formula & symmetry & theory & remark & result & lab value \\
\hline
Sc4Ga5Si3 & Cm & PET-OMAD-S (machine-learned potential) & - & Hill-averaged shear modulus G$_{H}$ 36.17 GPa; isotropic Young's modulus in the Voigt–Reuss–Hill (VRH) scheme 94.41 GPa; ω$_{max}$(Γ) of the simulation cell 320.0 cm^-1; VRH Poisson's ratio 0.305; polycrystalline longitudinal sound velocity 5.104 km/s; shear sound speed (polycrystalline) 2.704 km/s & - \\
SiO2 & Ama2 & DFT-PBEsol & - & Hill-averaged shear modulus G$_{H}$ 30.91 GPa; isotropic Young's modulus in the Voigt–Reuss–Hill (VRH) scheme 64.08 GPa; VRH Poisson's ratio 0.037; polycrystalline longitudinal sound velocity 5.476 km/s; shear sound speed (polycrystalline) 3.798 km/s & SiO2 (amorphous): longitudinal speed of sound 5970 m/s (293 K); SiO2 (amorphous, fused quartz): shear modulus 31 GPa (293 K), Young's modulus 73 GPa, transverse speed of sound 3764 m/s, or 3.764 km/s; SiO2 (amorphous, vitreous): Poisson's ratio 0.17 (298 K) \\
monoclinic In$_{2}$Sc$_{3}$YN$_{6}$ & P2/m & SevenNet-0+D3(BJ) (machine-learned potential) & - & Hill-averaged shear modulus G$_{H}$ 95.28 GPa; isotropic Young's modulus in the Voigt–Reuss–Hill (VRH) scheme 244.5 GPa; VRH Poisson's ratio 0.283; polycrystalline longitudinal sound velocity 7.200 km/s; shear sound speed (polycrystalline) 3.959 km/s; Debye temperature from elastic constants 570.2 K & - \\
rhombohedral B$_{2}$PSb & R3m & DFT-PBEsol & - & Hill-averaged shear modulus G$_{H}$ 108.1 GPa; isotropic Young's modulus in the Voigt–Reuss–Hill (VRH) scheme 253.5 GPa; single-crystal elastic constant C11 278.4 GPa; single-crystal elastic constant C12 55.44 GPa; single-crystal elastic constant C13 43.49 GPa & - \\
tetragonal InLuOSe$_{2}$ & P4/nmm & DFT-PBEsol & - & Hill-averaged shear modulus G$_{H}$ 32.02 GPa; isotropic Young's modulus in the Voigt–Reuss–Hill (VRH) scheme 84.80 GPa; single-crystal elastic constant C11 139.4 GPa; single-crystal elastic constant C12 52.92 GPa; single-crystal elastic constant C13 57.96 GPa & - \\
tetragonal CdMgAt$_{4}$ & I4$_{1}$/a & PET-MAD-S 1.6+D3(BJ) (machine-learned potential) & - & Hill-averaged shear modulus G$_{H}$ 4.88 GPa; isotropic Young's modulus in the Voigt–Reuss–Hill (VRH) scheme 13.10 GPa; ω$_{max}$(Γ) of the simulation cell 251.8 cm^-1; energy relative to the composition-weighted average of MgAt$_{2}$ and CdAt$_{2}$ in their P42/nmc forms 0.914 meV per atom; VRH Poisson's ratio 0.343 & - \\
rhombohedral Ga$_{2}$InB$_{2}$As$_{5}$ & R3m & PET-OMat-S (machine-learned potential) & - & Hill-averaged shear modulus G$_{H}$ 39.62 GPa; isotropic Young's modulus in the Voigt–Reuss–Hill (VRH) scheme 100.1 GPa; single-crystal elastic constant C11 114.6 GPa; single-crystal elastic constant C12 39.84 GPa; single-crystal elastic constant C13 42.00 GPa; single-crystal elastic constant C33 168.0 GPa & - \\
BeZn4S4Te & R3m & PET-MAD-S 1.6 (machine-learned potential) & - & Hill-averaged shear modulus G$_{H}$ 33.75 GPa; isotropic Young's modulus in the Voigt–Reuss–Hill (VRH) scheme 87.31 GPa; single-crystal elastic constant C11 114.1 GPa; single-crystal elastic constant C12 50.79 GPa; single-crystal elastic constant C13 40.60 GPa; single-crystal elastic constant C33 143.8 GPa & - \\
tetragonal Cs$_{2}$SbOF$_{5}$ & I4mm & DFT-PBEsol & - & Hill-averaged shear modulus G$_{H}$ 5.28 GPa; isotropic Young's modulus in the Voigt–Reuss–Hill (VRH) scheme 14.05 GPa; single-crystal elastic constant C11 21.14 GPa; single-crystal elastic constant C12 10.94 GPa; single-crystal elastic constant C13 10.16 GPa & - \\
tetragonal AlGa$_{3}$In$_{4}$Sb$_{8}$ & P$\bar{4}$m2 & DFT-PBEsol & - & Hill-averaged shear modulus G$_{H}$ 23.65 GPa; isotropic Young's modulus in the Voigt–Reuss–Hill (VRH) scheme 60.66 GPa; single-crystal elastic constant C11 80.86 GPa; single-crystal elastic constant C12 23.17 GPa; single-crystal elastic constant C13 35.44 GPa; single-crystal elastic constant C33 68.42 GPa & - \\
orthorhombic Pb$_{2}$MgS$_{3}$ & Immm & PET-OMat-S (machine-learned potential) & - & Hill-averaged shear modulus G$_{H}$ 29.54 GPa; isotropic Young's modulus in the Voigt–Reuss–Hill (VRH) scheme 75.20 GPa; VRH Poisson's ratio 0.273; polycrystalline longitudinal sound velocity 3.923 km/s; shear sound speed (polycrystalline) 2.192 km/s; Debye temperature from elastic constants 251.6 K & - \\
rhombohedral Zn$_{4}$PdY & R3m & MACE-MPA-0 (machine-learned potential) & doubtful: the cell is unstable against strain in DFT & Hill-averaged shear modulus G$_{H}$ 16.48 GPa; isotropic Young's modulus in the Voigt–Reuss–Hill (VRH) scheme 46.35 GPa; single-crystal elastic constant C11 112.5 GPa; single-crystal elastic constant C12 65.90 GPa; single-crystal elastic constant C13 66.27 GPa; single-crystal elastic constant C33 116.6 GPa & - \\
YTaO4 & I41/amd & DFT-PBEsol & - & Hill-averaged shear modulus G$_{H}$ 42.56 GPa; isotropic Young's modulus in the Voigt–Reuss–Hill (VRH) scheme 115.7 GPa; single-crystal elastic constant C11 242.3 GPa; single-crystal elastic constant C12 73.20 GPa; single-crystal elastic constant C13 85.22 GPa & YTaO4 (P2/c): Young's modulus 182 GPa (film, nanoindentation) \\
orthorhombic PbSnGe$_{2}$ & Pmc2$_{1}$ & MACE-MPA-0 (machine-learned potential) & - & Hill-averaged shear modulus G$_{H}$ 17.27 GPa; isotropic Young's modulus in the Voigt–Reuss–Hill (VRH) scheme 45.12 GPa; VRH Poisson's ratio 0.306; polycrystalline longitudinal sound velocity 3.093 km/s; shear sound speed (polycrystalline) 1.634 km/s; Debye temperature from elastic constants 174.6 K & - \\
monoclinic Hf$_{3}$CaSrO$_{8}$ & Cm & DFT-PBEsol & - & Hill-averaged shear modulus G$_{H}$ 51.28 GPa; isotropic Young's modulus in the Voigt–Reuss–Hill (VRH) scheme 134.5 GPa; ω$_{max}$(Γ) of the simulation cell 648.4 cm^-1; energy relative to the composition-weighted average of Ca$_{2}$Hf$_{3}$O$_{8}$ and Sr$_{2}$Hf$_{3}$O$_{8}$ in their C2/m forms 4.007 meV per atom; VRH Poisson's ratio 0.311; polycrystalline longitudinal sound velocity 5.167 km/s & - \\
AgZnAsSe4 & I-4 & SevenNet-l3i5 (machine-learned potential) & - & Hill-averaged shear modulus G$_{H}$ 11.08 GPa; isotropic Young's modulus in the Voigt–Reuss–Hill (VRH) scheme 28.81 GPa; single-crystal elastic constant C11 35.42 GPa; single-crystal elastic constant C12 20.28 GPa; single-crystal elastic constant C13 18.20 GPa; single-crystal elastic constant C33 32.30 GPa & - \\